Simulation summary

At the PBE+D3 level, a (11-20) slab of Sr2CaF6 (P-3m1) (d_slab = 5.9 Å) (remark: doubtful: the pseudopotential, basis or grid may have caused an error) shows a theoretical direct gap E_g,dir of 5.871 eV.
At the PW91 level, a (001) film of TiO2 (about 9 Å thick, with Se for the outermost O) shows a theoretical direct gap E_g,dir of 1.882 eV.
At the GGA-PBE level, a (100) slab of β-GaAlO3 (d_slab = 17.5 Å) shows a theoretical direct gap E_g,dir of 3.171 eV. In the lab, GaAlO3 (alloy, R-3c) shows a band gap of 6.45 eV (film, XPS energy-loss onset).
At the HSE06@PBE level, a (0001) slab of α-quartz SiO2 (P3121) (d_slab = 7.4 Å) shows a theoretical direct gap E_g,dir of 5.359 eV. When bulk SiO2 (P42/mnm) is measured, the optical gap is 8.75 eV (single crystal, 290 K, optical absorption threshold).
According to HSE06@PBE, the (11-20) surface of LiNbS3 (R3c) (6.3 Å film) has a theoretical direct gap E_g,dir of 2.274 eV.
According to HSE03, the (100) surface of Te2Se (C2) (7.2 Å film) has a theoretical direct gap E_g,dir of 1.199 eV.
According to HSE, hexagonal CdTe has a theoretical direct gap E_g,dir of 1.438 eV. Experimentally, CdTe (wurtzite, P63mc) has a band gap of 1.53 eV (nanostructure, micro-photoluminescence).
According to GGA-PBEsol, a sheet of SnPtS4 (P2/m) (1 layer) has a theoretical direct gap E_g,dir of 1.705 eV.
According to HSE06@PBE, a (010) slab of monoclinic ZrO2 (d_slab = 7.8 Å) has a theoretical direct gap E_g,dir of 3.531 eV. As measured, bulk ZrO2 (monoclinic, P21/c) has a smallest direct gap of 5.3 eV (electron energy loss spectroscopy).
At the PBE0@PBE level, a freestanding sheet of orthorhombic GeS (Pnma) (2-layer slab) shows a theoretical direct gap E_g,dir of 2.822 eV. In experiments on bulk GeS (Pnma), the smallest direct gap is 1.7 eV (single crystal, 20 K, photoreflectance).
According to r²SCAN, the (11-20) surface of PbSbAsO6 (P312) (10.4 Å film) has a theoretical direct gap E_g,dir of 2.890 eV.
According to HSE06@PBE, a (010) slab of Cd3SeTe2 (Imm2) (d_slab = 20.2 Å) has a theoretical direct gap E_g,dir of 1.535 eV.
According to HSE06@PBE, a sheet of monoclinic InSe (C2/m) (2 layers) has a theoretical direct gap E_g,dir of 2.314 eV. Measurements on bulk InSe (rhombohedral, R3m) find a smallest direct gap of 1.35 eV.
According to HSE, Ruddlesden–Popper Cs2CdCl4 (I4/mmm) has a theoretical direct gap E_g,dir of 4.875 eV.
According to PBE0@PBE, a (110) slab of Ge2N2O (Cmc21) (d_slab = 19.7 Å) has a theoretical direct gap E_g,dir of 4.502 eV.
According to r²SCAN, a (11-20) slab of Pb4SnS2Te3 (R-3m) (d_slab = 4.4 Å) has a theoretical direct gap E_g,dir of 1.564 eV.
At the LDA level, the (001) surface of MgGeO2 (Pnma) (5.0 Å film) shows a theoretical direct gap E_g,dir of 3.413 eV.
At the PBE0@PBE level, a (110) slab of MgCdSe2 (I-42d) (d_slab = 10.6 Å) shows a theoretical direct gap E_g,dir of 3.523 eV.
At the HSE level, Cs2CdF4 (I4/mmm) shows a theoretical direct gap E_g,dir of 6.741 eV.
At the r2SCAN+D3(BJ)-ATM level, a freestanding sheet of NbMoReS6 (Cm) (2-layer slab) shows a theoretical direct gap E_g,dir of 1.291 eV.
At the r²SCAN level, the (110) surface of CaBrCl (P2/m) (3.5 Å film) shows a theoretical direct gap E_g,dir of 4.769 eV.
According to HSE, a (010) slab of SnSi2Ge3 (Imm2) (18.2 Å layer with hydrogen surface passivation) has a theoretical direct gap E_g,dir of 1.073 eV.
At the HSE level, zinc blende SiGe shows a theoretical direct gap E_g,dir of 2.522 eV.
According to GGA-PBEsol, NiAs2 (C2/c) has a theoretical direct gap E_g,dir of 0.484 eV. In experiments on NiAs2 (β, rammelsbergite, marcasite type, Pnnm), the band gap is 0.05 eV (ceramic, approximate thermal gap from 400-500 K data, sintered sample, resistivity versus temperature).